As measured, NbSe2 (P-6m2) has a volume of 21.56 Å³/atom (diffraction). With GFN1-xTB (tight binding), we obtain for niobium selenide (NbSe2) in P6_3/mmc a volume per atom of 17 Å³/atom.